DFT results

| compound | space group | case | measured | theory | remark | result |
|---|---|---|---|---|---|---|
| C₂H₆S₂ | P2₁2₁2₁ | - | - | r²SCAN+D3(BJ) | - | hole mass (harmonic mean over directions) 3.635 m_e |
| C₂N₂TaTi₃ | R3̄m | - | - | DFT (LDA) | - | density of states within about 0.2 eV of the Fermi level 0.347 states/eV per atom |
| AgCNO | R3m | - | - | vdW-DF2 | - | lowest optical phonon at the zone centre (negative if imaginary) 67.52 cm⁻¹ |
| Al₈AsN₂P₄Sb | Fmm2 | +3% strain applied along the [001] axis | - | DFT-HSE06 | - | computed smallest direct gap 0.691 eV |
| MgZnSiO4 | Cm | - | - | DFT-PBEsol | - | onset of strong absorption (10 per μm) 4.366 eV; reflectance at 589 nm 10.29 %; refractive index at 589 nm 1.944; extinction coefficient at 589 nm 0.000; refractive index at 193 nm 2.032; extinction coefficient at 193 nm 0.436 |
| Al₅Ga₃N₇Sb | P3m1 | - | - | vdW-DF2 | - | formation energy -0.92 eV/atom |
| HfSe₄Sn | P4̄2c | - | - | vdW-DF2 | - | computed band gap 0.00 eV |
| W3GaC2 | P63/mmc | -1.6% biaxial strain in the (0001) plane | - | SCAN | - | density of states within about 0.4 eV of the Fermi level 0.600 states/eV per atom |
| LaFeC2 | Cc | on the lattice of CeFeC2 | - | DFT-HSE06 | - | magnetic moment 0.36 μB/atom |
| Ag₃Al | Pm3̄m | - | - | DFT-PBEsol | - | density of states within about 0.2 eV of the Fermi level 0.290 states/eV per atom; mean Fermi velocity 12.06 10⁵ m/s; shear modulus (Hill average) 33.52 GPa; Young's modulus (Hill average) 91.94 GPa; elastic constant C11 138.3 GPa; elastic constant C12 109.6 GPa |
| C₁₀H₆Br₂N₂O₄ | P1̄ | - | - | rVV10 | - | computed band gap 1.24 eV |
| CaCu5-type Co₅Y | - | +2% strain applied along the [112̄0] axis | unstrained Co5Y (CaCu5 type, P6/mmm): ordered moment = 1.74 μB (for Co, neutron diffraction) | r²SCAN+rVV10 | doubtful: the cells may be in different spin or electronic states, so their differences needn't come from the stated change | density of states within about 0.2 eV of the Fermi level 0.934 states/eV per atom; spin polarisation near the Fermi level -70.60 %; largest spin moment on one atom 1.750 μB |
| Ti10Mn8FeNi | I4/mmm | - | - | DFT-PBEsol | - | lowest optical phonon at the zone centre (negative if imaginary) 54.97 cm⁻¹ |
| AgGaSnSe4 | Imma | - | - | DFT-r2SCAN | - | formation energy -0.42 eV/atom |
| vacancy-ordered double perovskite Cs2PtCl6 | Fm-3m | -0.8% uniaxial strain along [110] | unstrained Cs2PtCl6 (Fm-3m): optical gap = 2.16 eV (powder) | GW (G0W0@r²SCAN) | - | computed band gap 4.53 eV |
| Hf₃Sb₂Sc | P4̄m2 | - | - | DFT-r2SCAN | - | volume 21.8 Å³/atom |